DFT results

LDA gives Na (Im-3m) a longitudinal velocity of sound of 3.42 km s⁻¹, a transverse acoustic velocity of 1.66 km s⁻¹ and a T$_{Debye}$ of 160 K. When it is measured, the longitudinal speed of sound is 3.305 km/s, the transverse speed of sound is 1620 m/s, or 1.62 km/s (at 12 MHz) and the Debye temperature is 159 K (calorimetric, specific heat). r²SCAN+D3 predicts that alpha-Zr has a longitudinal velocity of sound of 4.82 km s⁻¹, a transverse acoustic velocity of 2.51 km s⁻¹ and a T$_{Debye}$ of 293 K. Measurements on it find a longitudinal speed of sound of 4650 m/s, or 4.65 km/s (hexagonal, 298 K), a transverse speed of sound of 2250 m/s (hexagonal, 298 K) and a Debye temperature of 290 K (compiled low-temperature limit).